Simulation summary

- Ca(O2)2 (space group P42/n): r2SCAN volume 13.6 Å³ per atom
- Hf(AsO4)Cl (space group C2/c): r2SCAN volume 17.1 Å³ per atom
- ZnAlO(PO4) (space group C2/m): r2SCAN volume 11.4 Å³ per atom
- Mg2Be2TiN4 (space group R-3m): r2SCAN volume 8.6 Å³ per atom
- Lu4HfTl3 (space group I4/mcm): r2SCAN volume 25.2 Å³ per atom
- LiYTe2 (space group Fd-3m): r2SCAN volume 29.0 Å³ per atom
- NaCuFe2Se4 (space group Cm): r²SCAN+rVV10 volume 23.9 Å³ per atom
- Zr2Se3I (space group P2_1/m): r²SCAN+rVV10 volume 27.5 Å³ per atom
- MnFeBe4 (space group P-3m1): r2SCAN volume 8.9 Å³ per atom
- K2SnS3 (space group C2/m): r2SCAN volume 30.8 Å³ per atom
- Sr3Lu2O2F8 (space group I4/mmm): r2SCAN volume 14.5 Å³ per atom
- Gd3S4 (space group I-43d): r2SCAN volume 21.2 Å³ per atom
- TmPtAl (space group P-62m): PBE volume 19.3 Å³ per atom
- As2O3 (space group Fdd2): r²SCAN+D4 volume 16.8 Å³ per atom; vs measured: As2O3 (P21/c): volume = 16.34 Å³/atom (298 K, diffraction)
- SbCl3 (space group I-43m): r2SCAN volume 48.9 Å³ per atom
- CsAuS (space group Cmcm): r²SCAN+rVV10 volume 32.2 Å³ per atom